DFT results

benitoite-type CaKO9P3 by DFT-r2SCAN → volume 15 Å³/atom; vs experimental value: volume 14.88 Å³/atom (293 K, diffraction)
Ag2NiO2 [C2/m, No. 12] by r²SCAN+rVV10 → volume 12 Å³/atom; vs experimental value: volume 11.82 Å³/atom (diffraction)
CaTaO2N (calcium tantalum oxynitride) [Pna21, No. 33] by r²SCAN+rVV10 → volume 12 Å³/atom
V6O13 (hexavanadium tridecaoxide) [Fmmm, No. 69] by DFT-r2SCAN → volume 11 Å³/atom; vs experimental value: V6O13 (Pc): volume 11.54 Å³/atom (95 K, diffraction)
B2 ScRu [Pm-3m] by DFT-PBE → volume 17 Å³/atom; vs experimental value: volume 16.43 Å³/atom (diffraction)
SeBr2 [Pnn2] by r²SCAN+D4 → volume 31 Å³/atom
Al2Ba3Si3Zn [P-62m, No. 189] by DFT-r2SCAN → volume 28 Å³/atom
AlBe4O7Y [F-43m, No. 216] by DFT-PBE → volume 8 Å³/atom